DFT-PBEsol predicts that intermetallic MnCo3Ga2 (P-3m1, No. 164) (at 6 GPa) has a magnetization M of 0.71 μ_B/atom.
DFT-PBEsol predicts that intermetallic CrPt7 (I4/mmm, No. 139) (uniaxially strained by +1.5% along [001]) (remark: doubtful) has a magnetization M of 0.30 μ_B/atom.
DFT-PBEsol predicts that intermetallic GdPdSn2 (P4/nmm, No. 129) has a magnetization M of 1.77 μ_B/atom.
MS-PBEl predicts that VPtSe3Te (Cm) has a magnetization M of 0.17 μ_B/atom.
HSE12 gives HfTi2Cr2N5 (R3m) (+1.6% biaxial strain in the (0001) plane) a magnetization M of 0.54 μ_B/atom.
DFT-r2SCAN predicts that strontium iron copper oxide (Sr2FeCuO4) (C2/m, No. 12) (at 1.5 GPa) has a magnetization M of 0.00 μ_B/atom.
MS-B86bl predicts that rubidium copper scandium fluoride (RbCuScF6) (P312, No. 149) has a magnetization M of 0.11 μ_B/atom.
rVV10 predicts that C16H28CuN2O2 (C2/c, No. 15) ((100) in-plane biaxial strain of -1.5%) has a magnetization M of 0.02 μ_B/atom.
DFT (LDA) predicts that γ′-tetracobalt nitride (at 16 GPa) has a magnetization M of 1.16 μ_B/atom.
DFT-HSE06 gives strontium copper manganese fluoride (SrCuMn2F8) (Cmmm, No. 65) (same cell size and shape as SrCuFe2F8) (remark: doubtful) a magnetization M of 0.75 μ_B/atom.
DFT-HSE06 gives Sr2CuN2O8 (C2/m, No. 12) a magnetization M of 0.08 μ_B/atom.
DFT-r2SCAN gives intermetallic ScTi4Al5 (P4/mmm, No. 123) (same cell size and shape as ScTi4In5) a magnetization M of 0.34 μ_B/atom.
vdW-DF2 gives schneiderhöhnite (Fe4As5O13) (remark: not the ground state) a magnetization M of 0.86 μ_B/atom.
HSE03 predicts that intermetallic ErFeGa5 (P4/mmm, No. 123) has a magnetization M of 0.69 μ_B/atom.
DFT (LDA) gives rubidium silver nickel fluoride (Rb2AgNiF6) (Fm-3m, No. 225) a magnetization M of 0.10 μ_B/atom.
DFT-HSE06 predicts that intermetallic Fe2Co5Ni5 (C2/m, No. 12) has a magnetization M of 1.65 μ_B/atom.
DFT-r2SCAN predicts that intermetallic IrMn7 (Fm-3m, No. 225) (uniaxially strained by +1% along [001]) has a magnetization M of 3.47 μ_B/atom.
DFT-PBEsol predicts that calcium chromium nickel arsenide (CaCrNiAs2) (I-4m2, No. 119) (parallel magnetic moments) has a magnetization M of 0.37 μ_B/atom.
TASK predicts that rhenium hexachloride (ReCl6) (P-31m, No. 162) ((0001) biaxial strain, ε∥ = +2%, ε⊥ = 0) has a magnetization M of 0.14 μ_B/atom.
DFT-PBEsol gives RuCo5Cu2 (P-6m2) (+1.12% shear strain between [11-20] and [0001]) a magnetization M of 0.98 μ_B/atom.
DFT-r2SCAN predicts that intermetallic VAu4 (I4/m, No. 87) (parallel magnetic moments) has a magnetization M of 0.42 μ_B/atom. In experiments on VAu4 (I4/m), the saturation moment per atom is 0.2013 μB (pulsed-field magnetization).
DFT (LDA) gives intermetallic Fe5Ir (Amm2, No. 38) (remark: doubtful) a magnetization M of 0.00 μ_B/atom.
DFT-PBEsol predicts that intermetallic Co3IrNi2 (P2/m, No. 10) has a magnetization M of 1.06 μ_B/atom.
DFT-PBEsol gives intermetallic TiTaCo3Ag (R3m, No. 160) a magnetization M of 0.12 μ_B/atom.
N12 gives intermetallic VCo3Ni2 (C2/m, No. 12) a magnetization M of 0.41 μ_B/atom.
DFT-r2SCAN gives CmO2 (Fm-3m) (-1% biaxial strain in the (111) plane) a magnetization M of 2.00 μ_B/atom.
DFT-r2SCAN gives iron digermanide (FeGe2) (I4/mcm, No. 140) (sheared by +1.5% between the [110] and [001] axes) a magnetization M of 0.56 μ_B/atom.
DFT (LDA) predicts that intermetallic W2Ru7Co (P3m1, No. 156) has a magnetization M of 0.03 μ_B/atom.
DFT-HSE06 gives Pb2VO4 (I4/mmm) (on the lattice of Ba2VO4) a magnetization M of 0.14 μ_B/atom.
rev-vdW-DF2 predicts that 1T-vanadium ditelluride (FM ordering) has a magnetization M of 0.25 μ_B/atom.
r²SCAN-L gives molybdenum indium oxide (Mo3InO9) (P6mm, No. 183) a magnetization M of 0.08 μ_B/atom.
HSEsol gives intermetallic URuIn5 (P4/mmm, No. 123) (remark: not the ground state) a magnetization M of 0.41 μ_B/atom.